orthorhombic NdCoO3: theory against experiment

Bulk modulus
- experiment: 165 GPa (295 K, lattice parameters under high pressure)
- calculated, r²SCAN+U: 200 GPa
- calculated, DFT (r2SCAN): 198 GPa

Density
- experiment: 7.738 g/cm³ (perovskite, from unit-cell volume)
- calculated, DFT (PBE): 7.51 g/cm³
- calculated, DFT (r2SCAN): 7.75 g/cm³
- calculated, r²SCAN+U: 7.74 g/cm³